DFT results

According to HSE06, N substituting for O (next to 1 Mg, 2 Sn and 1 Zn) in MgZn3Sn2O8 (C2/m) (1 in 16) (remark: doubtful) has a calculated widest gap near the Fermi level of 1.797 eV.
According to r2SCAN, a (101)-oriented LaY2Sc2 surface (P4/mbm) (11.5 Å film) has a density of states within about 0.2 eV of the Fermi level of 1.470 states/eV per atom.
According to r2SCAN+rVV10, a (10-10)-oriented CuSe2 surface (P63/mmc) (9.8 Å film) has a surface energy of 0.38 J/m2.
According to HSE06, CuPdBiSe3 (P212121) (remark: doubtful: the k-points may have missed a band edge, or a crossing of bands) has a calculated band gap of 1.16 eV.
According to r2SCAN+rVV10, a (100)-oriented Zr2Ni2Ag surface (P4/mbm) (10.5 Å film) has a surface energy of 2.27 J/m2.
At the HSE06 level, In substituting for Rh in Ti2Rh (I4/mmm) (11.1% In) shows a density of states within about 0.4 eV of the Fermi level of 0.405 states/eV per atom.
According to MACE-MPA-0 (machine-learned potential), the (0001) surface of YLuO3 (R-3) (9.9 Å film) has a surface energy of 1.42 J/m2.
According to r2SCAN+SOC, a (010)-oriented ordered HfZr0.5Ti0.5N surface (Amm2) (15.0 Å film) has a calculated band gap of 0.00 eV.
According to HSE12s, the (100) surface of Ga2BN3 (Imm2) (8.8 Å film) (remark: doubtful: it includes the strain energy of another functional's geometry) has a surface energy of 1.49 J/m2.
At the GW (G0W0@r2SCAN) level, a neutral vacancy on the O sublattice (5-fold site) in Ca2PtO4 (Cmmm) (28-atom cell) shows a calculated widest gap near the Fermi level of 3.209 eV and a calculated gap between filled and empty levels of 3.209 eV.
At the r2SCAN+D3(BJ) level, TeAsCl (Cmc21) shows a hole mass (harmonic mean over directions) of 0.769 m_e.
According to PBEsol+DMFT, the (110) surface of MnRuIrGe (F-43m) (4.2 Å film) has a largest lasting moment of a d shell in the paramagnet of 3.850 μB and a largest instantaneous moment of a d shell of 3.966 μB.
At the SevenNet-l3i5 (machine-learned potential) level, Zr2Ni2Li (P4/mbm) shows an energy of formation of -0.30 eV/atom.
According to r2SCAN, Hf substituting for Sr in SrAuIn2Ge (I4mm) (1 in 5) (remark: doubtful: it includes the strain energy of another functional's geometry) has a substitution energy of 3.93 eV.
At the r2SCAN level, Sr substituting for Na (site 1 of 2) in Na2MnSiO4 (Pc) (1 in 8) shows a substitution energy of 0.22 eV.
At the r2SCAN+rVV10 level, neutral Cu in an interstitial position in PbBrI (R-3m) (24-atom cell, from the pure elements) shows a defect formation energy of 2.19 eV.
At the r2SCAN+rVV10 level, Sn substituting for Bi in BiTeO3I (P21/c) (1 in 4) shows a net spin moment of the cell of 1 μB and a largest spin moment on one atom of 0.187 μB.
At the r2SCAN level, Se substituting for Te in AgAl3As2Te2 (P-4m2) (1 in 8) shows a substitution energy of -0.65 eV.
According to r2SCAN+SOC, Se substituting for N in Ge2N2O (Cmc21) (1 in 16) (remark: doubtful) has a substitution energy of 3.27 eV.
At the r2SCAN level, Mg2NiSi (P63/mmc) shows a volume of 15.6 Å³/atom.
According to r2SCAN, a neutral vacancy on the Zn sublattice (site 2 of 2) in Sc2Zn3Si (Fmmm) (36-atom cell) has a density of states within about 0.4 eV of the Fermi level of 0.504 states/eV per atom.
According to r2SCAN+D3(BJ), TeO3 (C2/m) has a calculated band gap of 2.87 eV. Measurements on TeO3 (VF3-type rhombohedral (phase I, beta-TeO3), R-3c) find a band gap of 3.25 eV (powder).
At the r2SCAN+SOC level, Ta8Nb4Si4C15P (P3m1) shows a density of states within about 0.4 eV of the Fermi level of 0.364 states/eV per atom.
According to HSE06, a (11-20)-oriented CaTlSbCl6 surface (P312) (14.0 Å film) has an electron affinity of 3.16 eV.